First-principles data

cubic perovskite BaPbO₃ | DFT-LDA | mean atomic volume: 15.3 Å^3/atom; vs expt.: BaPbO3 (C2/m): volume 15.47 Å³/atom (diffraction)